First-principles data

trigonal Sn3Ge12Pb (P3m1, No. 156), +1% uniaxial strain along [11-20] / optPBE-vdW / volume per atom 28 Å3/atom
orthorhombic TaVAl6 (Cmmm, No. 65), +1% biaxial strain in the (010) plane / DFT (PBEsol) / average DOS within approximately ±0.4 eV of the Fermi level 0.261 states/eV per atom / strain energy 3.073 meV/atom / avg. in-plane stress (+ = tension) 3.233 GPa
hexagonal Nb5Ge (P-62m, No. 189) / OFR2 (remark: doubtful: it includes the strain energy of another functional's geometry) / enthalpy of formation 0.1 eV atom⁻¹
trigonal Ba2Al3FeO8 (P3, No. 143) / hybrid DFT (HSE06) / maximum spin magnetic moment on a single atom 3.931 Bohr magnetons
rhombohedral ordered In0.6Al0.4P (R3m, No. 160) / DFT (PBEsol) / harmonic average of the effective mass of holes over crystal directions 0.233 mₑ / G_VRH 36.64 GPa / polycrystalline Young's modulus (Hill) 94.35 GPa / elastic stiffness c11 129.9 GPa / elastic stiffness c12 49.50 GPa
V2CrP6 (P6/mmm) / DFT (PBEsol) / enthalpy of formation 0.2 eV atom⁻¹
tetragonal ordered HgS0.75Se0.25 (P-4m2, No. 115) / hybrid DFT (HSE06) / calculated minimum direct band gap 0.277 eV
triclinic C6H14P4O4Te2 (P-1, No. 2) / DFT-LDA / calculated band gap 0.5 eV
cubic NaSrZrBiO6 (F-43m, No. 216) / MS0 / calculated minimum direct band gap 1.974 eV
Ti10PdPt (C2/m) / DFT (r2SCAN) / volume per atom 16 Å3/atom
alpha-trilithium nitride, -2% biaxial strain in the (0001) plane / r2SCAN+D4 (remark: without LO-TO splitting) / highest-frequency Γ mode without LO–TO splitting 683 cm⁻¹
cubic V6PtAl (Pm-3, No. 200) / PBEsol+DMFT / largest local d moment surviving at long times in the paramagnet 0.338 Bohr magnetons / maximum short-time (τ = 0) d-shell moment 1.915 Bohr magnetons / quasiparticle mass renormalisation 1.336
rhombohedral Pb3Nb2O8 (R-3m, No. 166), on the lattice of Ba3Nb2O8 / hybrid DFT (HSE06) / calculated minimum direct band gap 4.431 eV
orthorhombic Mo3Pd5 (Pmm2, No. 25) / DFT (r2SCAN) / volume per atom 15 Å3/atom
tetragonal FeNb2Ga2 (P4/mbm, No. 127) / DFT (r2SCAN) / average DOS within approximately ±0.2 eV of the Fermi level 0.446 states/eV per atom / spin polarisation of the electronic states near the Fermi level -3.27 % / maximum spin magnetic moment on a single atom 2.857 Bohr magnetons
monoclinic lead diphosphate (Pb2P2O7) (C2/m, No. 12) / HSE06+BSE / median optical excitation energy 7.236 eV
tetragonal PdIn5 (P4/mmm, No. 123) / DFT-LDA / average DOS within approximately ±0.2 eV of the Fermi level 0.367 states/eV per atom
Nb2MoReSe8 (P3m1), -3% biaxial strain in the (0001) plane / rVV10 / volume per atom 21 Å3/atom
orthorhombic Cd4SSeTe2 (Cmmm, No. 65) / PET-OMAD-S (machine-learned potential) / G_VRH 26.01 GPa / polycrystalline Young's modulus (Hill) 68.58 GPa / Poisson's ratio (Voigt–Reuss–Hill average) 0.318 / longitudinal wave velocity of the polycrystalline aggregate 3.733 km s⁻¹ / transverse acoustic velocity v_T in polycrystalline form 1.927 km s⁻¹ / Debye temperature from elastic constants 222.1 K
Cs4Au2PBi (Amm2) / DFT (PBEsol) / volume per atom 38 Å3/atom
rhombohedral Ag2HfWO6 (R3, No. 146) / hybrid DFT (HSE06) / density 8.070 g cm⁻³ / average nearest-neighbor distance ⟨d_NN⟩ 2.028 Å / lattice constant a 5.392 Å / unit-cell edge length c 16.52 Å / average of the 6 shortest interatomic distances from the W site 1.928 Å
Ruddlesden-Popper Sr2HfO4 (I4/mmm) / hybrid DFT (HSE06) / calculated minimum direct band gap 5.466 eV
monoclinic titanium(IV) selenide (TiSe2) (C2/m, No. 12) / DFT (r2SCAN) / calculated band gap 0.3 eV [experimental value: TiSe2 (1T, normal state (1x1x1), P-3m1): band gap 0.08 eV (300 K, ARPES)]
Zr3Ga3Al2 (Pmmm), +0.75% biaxial strain in the (100) plane / r2SCAN-L / volume per atom 18 Å3/atom